Computed values

AM05 predicts that RbScO2 (space group P63/mmc) has a mean clamped-ion dielectric constant of 4.091, a mean long-wavelength refractive index of 2.023 and an extraordinary minus ordinary refractive index of -0.128.

GGA-PBEsol predicts that AgAl3As2Te2 (space group P-4m2) (+1.6% biaxial strain in the (100) plane, other dimensions held) (remark: doubtful) has a mean clamped-ion dielectric constant of 9.759 and a mean long-wavelength refractive index of 3.124.

GGA-PBEsol predicts that Al4SeS5 (space group P1) has a mean clamped-ion dielectric constant of 5.271 and a mean long-wavelength refractive index of 2.296.

GGA-PBEsol predicts that Ca2CdZnSe4 (space group R3m) (remark: doubtful) has a mean clamped-ion dielectric constant of 5.755 and a mean long-wavelength refractive index of 2.399.

GGA-PBEsol predicts that Al4PAsSb2 (space group Pmm2) (remark: doubtful) has a mean clamped-ion dielectric constant of 10.66, an orientation-averaged phonon thermal conductivity at 300 K of 21.53 W/mK, an isotropic average of the lattice thermal conductivity tensor at 300 K in the absence of isotopic disorder of 21.74 W/mK and a mean long-wavelength refractive index of 3.265.

GGA-PBEsol gives ordered In0.2Ga0.8P (space group R3m) (-2% uniaxial strain along [0001]) (remark: doubtful) a mean clamped-ion dielectric constant of 10.80 and a mean long-wavelength refractive index of 3.286.

N12 predicts that Ra3Sr2CaSe3Te3 (space group Cm) has a mean clamped-ion dielectric constant of 5.764 and a mean long-wavelength refractive index of 2.401.

GGA-PBEsol gives Mg2AuAlTe4 (space group I-42m) (remark: doubtful) a mean clamped-ion dielectric constant of 8.206 and a mean long-wavelength refractive index of 2.865.

EV93 gives K2HfF4BrCl (space group Cm) (at 3 GPa) a mean clamped-ion dielectric constant of 2.523 and a mean long-wavelength refractive index of 1.589.

r²SCAN predicts that KRbH2I4 (space group I422) has a mean clamped-ion dielectric constant of 3.244, a mean long-wavelength refractive index of 1.801 and an extraordinary minus ordinary refractive index of -0.256.

AM05 predicts that magnesium thioindate (space group P-42m) has a mean clamped-ion dielectric constant of 5.326, a mean long-wavelength refractive index of 2.308 and an extraordinary minus ordinary refractive index of -0.094.

HLE16 gives cesium hexafluoroiodate(V) (space group R-3) a mean clamped-ion dielectric constant of 2.096, a mean long-wavelength refractive index of 1.448 and an extraordinary minus ordinary refractive index of 0.020.

AM05 gives Na2H6GeO6 (space group R-3) a mean clamped-ion dielectric constant of 2.760, a mean long-wavelength refractive index of 1.661 and an extraordinary minus ordinary refractive index of 0.037.

Experimentally, unstrained CuAlO2 (R-3m) has an electronic permittivity of 3.6 (single crystal, along c, refractive index from interference fringes). PBEsol+D3(BJ) gives 2H-copper(I) aluminate (-3.6% biaxial strain in the (11-20) plane) a mean clamped-ion dielectric constant of 5.705 and a mean long-wavelength refractive index of 2.388.

LDA predicts that GaPbIO6 (space group P312) (+1% biaxial strain in the (0001) plane) has a mean clamped-ion dielectric constant of 4.614 and a mean long-wavelength refractive index of 2.148.

GGA-PBEsol predicts that CsRbLi2Te2 (space group P4mm) has a mean clamped-ion dielectric constant of 4.714, a mean long-wavelength refractive index of 2.171 and an extraordinary minus ordinary refractive index of -0.101.